DFT results

| Crystal | Space group | Theory | Remark | Result | measured |
|---|---|---|---|---|---|
| tetragonal La2AsN | P4/mmm, tetragonal | MACE-MPA-0 (machine-learned potential) | - | mixing energy relative to LaN and LaAs in the Fm-3m structure 360.2 meV/atom | - |
| orthorhombic TiNbO4 | Cmmm, orthorhombic | MACE-MPA-0 (machine-learned potential) | - | volume 12 Å³/atom | - |
| rhombohedral MgZn4S5 | R3m, rhombohedral | r2SCAN meta-GGA | doubtful: it includes the strain energy of another functional's geometry | formation energy from the elements -1.1 eV atom⁻¹ | - |
| baddeleyite-type HfO2 | - | r2SCAN meta-GGA | - | volume 12 Å³/atom | volume = 11.53 Å³/atom (diffraction) |